{"compound": "α-molybdenum monoboride", "method": "AM05", "remark": "doubtful: it includes the strain energy of another functional's geometry", "energy of formation [eV per atom]": -0.59, "experiment": "formation enthalpy = -103.9 kJ/mol (powder, 298 K)"}